Simulation summary

* demicheleite-(I) (bismuth sulfoiodide): r²SCAN+rVV10 mass density 6.60 g/cm³, formation energy with respect to competing phases -21 meV per atom, atomisation energy per atom 2.86 eV per atom [measured: density = 6.75 g/cm³ (paraelectric phase I, X-ray density)]
* ReO3-type scandium fluoride, compare: structure: RPBE volume V from the Hammer–Hansen–Nørskov functional (RPBE) 17.31 Å³ per atom, E_form (GGA-RPBE) -3.879 eV per atom [measured: volume = 16.15 Å³/atom (300 K, diffraction), formation enthalpy = -4.2214 eV/atom (298 K)]
* VFeRh in I4mm: r2SCAN meta-GGA mass density 8.78 g/cm³, formation energy with respect to competing phases 79 meV per atom, atomisation energy per atom 5.15 eV per atom, N(EF) 0.54 per eV per atom
* CsFeZrTe3 in Cmcm: r2SCAN meta-GGA maximum atomic magnetic moment μ_max 3.10 μ_B, saturation magnetisation μ_0M_s 0.00 T, magnitude of the spin polarisation of the Fermi-level density of states 0.0 %, magnetic energy difference ΔE = E_other − EFM (lowest-energy other order) -22.1 meV per magnetic atom
* chalcopyrite zinc tin phosphide: HSEsol magnetization M 0.00 μB per atom
* Cd2GeSiP4 in I-4: r2SCAN meta-GGA formation energy per atom -0.23 eV per atom
* potassium hydrogen selenite (KHSeO3) in P-1: G0W0 from r²SCAN smallest vertical quasi-particle gap at the G₀W₀ level with an r²SCAN reference 7.42 eV, energy of the minimum direct gap above Eg in r²SCAN-based G₀W₀ 0.22 eV
* BaFeF5 in Cm: r2SCAN meta-GGA magnetization M 0.00 μB per atom